[r2SCAN] SnTi3O7 in P21/m, no. 11: theoretical largest spacing between adjacent energy levels near the Fermi level = 1.669 eV, theoretical energy separation between the highest filled and lowest empty states = 1.669 eV
[B1WC] ZnTiN2 in I-42d, no. 122, phosphorus-for-nitrogen substitution (PN), substitution level 1/16: theoretical largest spacing between adjacent energy levels near the Fermi level = 2.087 eV, theoretical energy separation between the highest filled and lowest empty states = 2.087 eV
[rev-vdW-DF2] ZnSiO3 in Ibam, no. 72, bismuth-for-silicon substitution (BiSi), substitution level 1/8: theoretical largest spacing between adjacent energy levels near the Fermi level = 2.622 eV, theoretical energy separation between the highest filled and lowest empty states = 0.339 eV
[CAM-B3LYP] InGa6As7 in R3m, no. 160: theoretical largest spacing between adjacent energy levels near the Fermi level = 3.339 eV, theoretical energy separation between the highest filled and lowest empty states = 3.339 eV
[r2SCAN0] PtN2 in Pa-3: theoretical largest spacing between adjacent energy levels near the Fermi level = 3.201 eV, theoretical energy separation between the highest filled and lowest empty states = 3.201 eV
[HSE06] MgO2 in Pa-3, no. 205, platinum-for-magnesium substitution (PtMg), 6.25% Pt doping (remark: doubtful: the cell's symmetry or starting geometry may have kept it from a lower structure): theoretical largest spacing between adjacent energy levels near the Fermi level = 3.148 eV, theoretical energy separation between the highest filled and lowest empty states = 3.148 eV, total magnetization of the cell = 2 μB, largest single-site spin moment (m_max) = 1.340 μB [experimental value: MgO2 (Pa-3): optical gap 4.41 eV (nanostructure, UV-Vis absorption)]
[DD-r2SCANH] Sr2LaNbN4 in Pmn21, no. 31, neutral nitrogen vacancy (VN) (site 2 of 3), supercell size: 32 atoms: theoretical largest spacing between adjacent energy levels near the Fermi level = 0.890 eV, theoretical energy separation between the highest filled and lowest empty states = 0.868 eV, total magnetization of the cell = 1 μB, largest single-site spin moment (m_max) = 0.078 μB
[HSE06] Ca3BSbO3 in P63/mmc, no. 194: theoretical largest spacing between adjacent energy levels near the Fermi level = 2.888 eV, theoretical energy separation between the highest filled and lowest empty states = 2.888 eV